compound & space group & case & method & mean atomic volume [A^3/atom] & measured \\
\hline
cubic aluminum & Im-3m, no. 229 & at 5 GPa & r2SCAN & 15.3 & Al (Fm-3m) at ambient pressure: volume = 16.60 Å³/atom (diffraction) \\